crystal & space group & case & method & compression modulus [GPa] & experiment \\
\hline
zircon-type LuVO4 & No. 141 & at 3 GPa & GGA-PBEsol & 162 & LuVO4 (I41/amd): bulk modulus = 147 GPa (powder, high-pressure X-ray diffraction in methanol-ethanol) \\
rock-salt YS & No. 225 & - & GGA-PBE & 97 & bulk modulus = 96.95 GPa (single crystal, from ultrasonic single-crystal elastic constants) \\
ZrPd2Si2 & No. 139 & - & PET-OMAD-S (machine-learned potential) & 167 & - \\
KInTe2 & No. 140 & - & PET-OMAD-S (machine-learned potential) & 18 & - \\